DFT results

Formula	Symmetry	System	Method	Remark	Result	measured
Ga$_2$InNSb$_2$	#44	-	PBEsol	-	Debye temperature derived from elastic moduli 269.9 K	-
ordered PbS$_{0.2}$Te$_{0.8}$	#160	-	HLE17	-	effective mass of electrons 0.56 m0	-
AgGa4AlS8	P-42m	-	r2SCAN+SOC	-	effective mass of electrons 0.26 m0	-
Zr3Sc3Ru2Pd4	I4/mmm	-0.8% biaxial strain in the (110) plane	PBEsol	without LO-TO splitting	top zone-centre optical mode 264 cm-1	-
BaPdAgCd	R3m	-	MACE-MPA-0 (machine-learned potential)	without LO-TO splitting	top zone-centre optical mode 138 cm-1	-
CsKAgSb	#11	-	BEEF-vdW	-	effective mass of electrons 0.28 m0	-
hexagonal LiO	P63/mmc	-0.5% uniaxial strain along [11-20]	PBEsol	-	calculated minimum direct energy gap 2.113 eV	unstrained LiO (P63/mmc): optical gap = 3.0 eV (powder, 295 K, UV/Vis diffuse reflectance)
Ni$_2$AuCu$_3$	#123	-	MACE-MPA-0 (machine-learned potential)	-	formation enthalpy 0.05 eV per atom	-